DFT results

Crystal & Space group & Case & experiment & Functional & Remark & Result \\
\hline
alpha-VIr & - & uniaxial strain ∥ [100]: -1% & unstrained VIr (Cmmm): volume 13.67 Å³/atom (diffraction) & DFT (PBEsol) & - & V/N 13.3 A^3/atom \\
Cd-Ga compound CdGa & P$\bar{6}$m2, No. 187 & using the MgGa cell parameters & - & v2-sregTM & - & DOS near E$_F$ (about ±0.2 eV) 0.391 states/eV per atom \\
Li$_4$MgZn$_3$As$_4$ (lithium magnesium zinc arsenide) & P$\bar{4}$3m, No. 215 & - & - & MN12-L & - & m$_e$* 0.21 m0 \\
monoclinic Ga$_2$S$_3$ & - & - & optical gap 3.44 eV (α, monoclinic) & MN12-SX & - & computed direct gap E$_g$,dir 3.013 eV \\
K2 O4 Rb1 Re1 & No. 82 & biaxial ε∥ = -1.6%, (001) plane & - & DFT (PBEsol) & - & computed direct gap E$_g$,dir 2.061 eV \\
In-La-Pt-Al compound InLaPt$_2$Al$_2$ & P$\bar{3}$m1, No. 164 & - & - & rev-vdW-DF2 & - & minimum optical phonon frequency ω$_{min}$ at the Γ point (imaginary modes negative) 65.80 cm⁻¹ \\
CuAg$_2$C$_3$N$_3$SeS$_2$ & Cm, No. 8 & - & - & DFT-LDA & - & E$_f$ 0.23 eV per atom \\
Nb-Pt-Pd compound Nb$_2$PtPd$_3$ & Pmm2, No. 25 & - & - & SCAN+rVV10 & - & E$_f$ -0.61 eV per atom \\
LuNbSe$_4$ (lutetium niobium selenide) & C2/c, No. 15 & - & - & SevenNet-l3i5 (machine-learned potential) & without LO-TO splitting & highest Γ-point phonon frequency 261 cm⁻¹ \\
NbO (niobium oxide) & Pm$\bar{3}$m, No. 221 & biaxially strained by +3% in the (110) plane & unstrained NbO (Pm-3m): volume 12.44 Å³/atom (diffraction) & DFT (PBEsol) & - & V/N 12.8 A^3/atom \\
NaBrCl$_2$ & R$\bar{3}$m, No. 166 & - & - & HISS & doubtful: it relaxed to a cell whose proportions differ from the given one's by over 8% & computed direct gap E$_g$,dir 4.364 eV; hole effective mass (harmonic mean over directions) 1.457 m0; C$_{11}$ -3.84 GPa; C$_{12}$ 25.39 GPa; C$_{13}$ 14.89 GPa; C$_{33}$ 37.39 GPa \\
TiMoN$_2$ (titanium molybdenum nitride) & Pmmn, No. 59 & - & - & DFT (PBEsol) & - & DOS near E$_F$ (about ±0.2 eV) 0.213 states/eV per atom; Hill-averaged shear modulus G$_H$ 215.4 GPa; Young's modulus (Voigt–Reuss–Hill average) 532.7 GPa; Voigt-Reuss-Hill Poisson ratio ν$_{VRH}$ 0.237; longitudinal wave speed c$_L$ in a polycrystal 9.104 km s⁻¹; speed of sound (shear waves, polycrystal) 5.347 km s⁻¹ \\
NbWTiC$_3$ (niobium tungsten titanium carbide) & P3m1, No. 156 & - & - & RPA@r²SCAN & - & E$_f$ 0.10 eV per atom \\
4H-SiC & P6$_3$mc, No. 186 & initially P63mc & SiC (R3m): volume 10.33 Å³/atom (diffraction) & DFT (PBEsol) & - & V/N 10.4 A^3/atom \\
Fr$_2$Li$_2$Hg$_2$TeSe$_3$ & C2, No. 5 & - & - & r2SCAN meta-GGA & - & mean separation ⟨d⟩ between selenium and its 4 closest neighbors 2.706 angstrom; mean separation ⟨d⟩ between tellurium and its 4 closest neighbors 2.864 angstrom \\
IBr & P2$_1$/c, No. 14 & using the ICl cell parameters & - & r²SCAN+D3(BJ) & - & computed energy gap 1.72 eV \\